First-principles data

Zn4PS2Cl [I-4]; hybrid DFT (HSE06); calculated VBM–CBM gap 2.95 eV
Bi2Se2S [Pnma]; r2SCAN+D4; calculated VBM–CBM gap 1.32 eV
Ni8Pt8B [Amm2]; DFT (r2SCAN); calculated VBM–CBM gap 0.00 eV
GeO2 [P6_3/mmc]; HSE06+D3; calculated VBM–CBM gap 2.72 eV [experiment: GeO2 (rutile, P42/mnm): band gap = 4.6 eV (single crystal, spectroscopic ellipsometry)]